Simulation summary

A neutral Ba self-interstitial in Ba3 Fe2 O9 Y1 (P-3m1, no. 164) (30-atom host supercell) was studied in DFT-PBEsol, where its DOS within ~0.4 eV of EF equals 0.392 states/eV per atom, its spin polarisation near the Fermi level equals -55.85 %, its total spin moment per cell equals 8.256 μB and its maximum local spin moment equals 1.662 μB.
Within DFT-HSE06, TiCo6Si6 (P-31m) is found to have a DOS within ~0.4 eV of EF of 0.226 states/eV per atom, a spin polarisation near the Fermi level of -5.38 % and a maximum local spin moment of 0.670 μB.
Within DFT-r2SCAN, a Ge dopant on an As site (8-fold site) in As4 Ti4 Zr3 (Immm, no. 71) (25% Ge-doped) is found to have a DOS within ~0.4 eV of EF of 0.664 states/eV per atom.
Co2 Hf3 Ni2 Si5 (Pmm2, no. 25) was studied in DFT-r2SCAN, where its DOS within ~0.4 eV of EF equals 0.542 states/eV per atom.
A neutral vacancy on the Ta sublattice (next to 1 Mo and 7 W) in Mo1 Ta6 W5 (Immm, no. 71) (24-atom host supercell) was studied in DFT-HSE06, where its DOS within ~0.4 eV of EF equals 0.692 states/eV per atom.
Ca2 Nb3 O8 (C2/m, no. 12) was studied in r2SCAN+SOC, where its DOS within ~0.4 eV of EF equals 0.279 states/eV per atom.
Within GFN1-xTB (tight binding), neutral antisite Sn on the Si sublattice (site 4 of 5) in C3 Ge3 Si5 Sn1 (Pmm2, no. 25) (48-atom host supercell) is found to have a DOS within ~0.4 eV of EF of 0.086 states/eV per atom.
A Zn dopant on a Co site (next to 4 Co and 4 Ir) in Co2 Ga1 Ir1 (F-43m, no. 216) (1 out of 16) was studied in DFT-PBEsol, where its DOS within ~0.4 eV of EF equals 1.022 states/eV per atom, its spin polarisation near the Fermi level equals -60.89 %, its total spin moment per cell equals 23.61 μB and its maximum local spin moment equals 1.742 μB.
Within DFT-HSE06, Au1 Pd2 Se3 (P-3m1, no. 164) is found to have a DOS within ~0.4 eV of EF of 0.237 states/eV per atom.
An Ag dopant on a Ge site in Cu2GeS3 (copper germanium sulfide) (Imm2, no. 44) (1 out of 5) was studied in DFT-PBEsol, where its DOS within ~0.4 eV of EF equals 0.326 states/eV per atom.
Ge2 Ni1 Pd1 (Pmn21, no. 31) was studied in DFT (LDA), where its DOS within ~0.4 eV of EF equals 0.321 states/eV per atom.
Within DFT (LDA), neutral antisite Ge on the Ni sublattice in Ge1 Hf4 Ni1 (I422, no. 97) (24-atom host supercell) is found to have a DOS within ~0.4 eV of EF of 0.956 states/eV per atom.
Neutral antisite Pd on the Pt sublattice (4-fold site) in Ca2 Pd1 Pt3 Si4 (C222, no. 21) (30-atom host supercell) was studied in optB88-vdW, where its DOS within ~0.4 eV of EF equals 0.427 states/eV per atom.
3R-silver nickelate was studied in DFT-r2SCAN, where its DOS within ~0.4 eV of EF equals 0.400 states/eV per atom, its spin polarisation near the Fermi level equals 99.29 % and its maximum local spin moment equals 0.991 μB. Experiment gives AgNiO2 (2H delafossite, charge-ordered tripled cell, P6322) an ordered moment of 1.552 μB (for Ni, 4 K, neutron powder diffraction).
Within DFT-r2SCAN, a Lu dopant on a Sc site (next to 6 Ga, 2 Mn and 6 Sc) in Ga5 Mn1 Sc6 (Immm, no. 71) (1 out of 12) is found to have a DOS within ~0.4 eV of EF of 0.369 states/eV per atom.
A Sn dopant on a Mg site in Ga1 In9 Mg2 (P4/mmm, no. 123) (1 out of 4) was studied in DFT-r2SCAN, where its DOS within ~0.4 eV of EF equals 0.403 states/eV per atom.
Ge1 La2 Ni3 Pt1 Si3 (P-4m2, no. 115) was studied in DFT-r2SCAN, where its DOS within ~0.4 eV of EF equals 0.548 states/eV per atom and its ΔH_mix relative to La2Ni3PtGe4 (P-4m2) and La2Ni3PtSi4 (P-4m2) equals 2.795 meV/atom.
Within DFT-r2SCAN, an Au dopant on a Pt site (6-fold site) in Ga4 La3 Pt4 (C2/m, no. 12) (1 out of 12) is found to have a DOS within ~0.4 eV of EF of 0.477 states/eV per atom.
Within WC, As2 Cu2 Hf1 (P-3m1, no. 164) is found to have a DOS within ~0.4 eV of EF of 0.212 states/eV per atom.
A neutral vacancy on the Ni sublattice in Ni2 Si2 Ti1 (I4/mmm, no. 139) (25-atom host supercell) was studied in DFT (LDA), where its DOS within ~0.4 eV of EF equals 0.643 states/eV per atom.
A neutral Ni vacancy in Rh5Ni2 (I4/mmm) (35-atom cell) was studied in DFT-r2SCAN, where its DOS within ~0.4 eV of EF equals 1.312 states/eV per atom, its spin polarisation near the Fermi level equals -14.16 %, its total spin moment per cell equals 13.76 μB and its maximum local spin moment equals 0.953 μB.
Ag1 Ni8 Y3 (R3m, no. 160) was studied in DFT-HSE06, where its DOS within ~0.4 eV of EF equals 0.518 states/eV per atom.
Within optB88-vdW, neutral antisite Pd on the Ir sublattice in Ir1 Pd2 Zn5 (I4/mmm, no. 139) (32-atom host supercell) is found to have a DOS within ~0.4 eV of EF of 0.285 states/eV per atom.
Neutral antisite Co on the Hf sublattice in Co1 Hf1 Si2 Zr1 (C2/m, no. 12) (30-atom host supercell) was studied in DFT-PBEsol, where its DOS within ~0.4 eV of EF equals 0.644 states/eV per atom, its spin polarisation near the Fermi level equals -5.98 %, its total spin moment per cell equals 1.027 μB and its maximum local spin moment equals 0.996 μB.
Within DFT-PBEsol, a Ni dopant on a vanadium site (7-fold site) in S4 V5 (I4/m, no. 87) (1 out of 15) is found to have a DOS within ~0.4 eV of EF of 0.591 states/eV per atom.
A P dopant on a Se site (site 3 of 3) in Au1 Se5 Y6 (C2/m, no. 12) (6.67% P-doped) was studied in SCAN+rVV10, where its DOS within ~0.4 eV of EF equals 0.361 states/eV per atom.
Within DFT (LDA), a Pt dopant on a Ge site in L12 Ni3Ge (1 out of 8) is found to have a DOS within ~0.4 eV of EF of 1.004 states/eV per atom.
Neutral antisite Ti on the Ta sublattice in Fe1 Ta1 Ti2 (P4/mmm, no. 123) (32-atom host supercell) was studied in DFT-r2SCAN, where its DOS within ~0.4 eV of EF equals 0.801 states/eV per atom.
GeSi3C (Cm) was studied in DFT-r2SCAN, where its DOS within ~0.4 eV of EF equals 0.087 states/eV per atom.
A Cl dopant on an O site (5-fold site) in Ba2 O6 Y1 Zr1 (C2/m, no. 12) (1 out of 18) was studied in DFT-r2SCAN, where its DOS within ~0.4 eV of EF equals 0.756 states/eV per atom.
Within MS-PBEl, Cr2 Ti1 (Fd-3m, no. 227) is found to have a DOS within ~0.4 eV of EF of 0.641 states/eV per atom.
As substituting for P (next to 6 Ru and 3 Ti) in TiRuP (P31m) (1 in 9) was studied in DFT-PBEsol, where its DOS within ~0.4 eV of EF equals 0.675 states/eV per atom.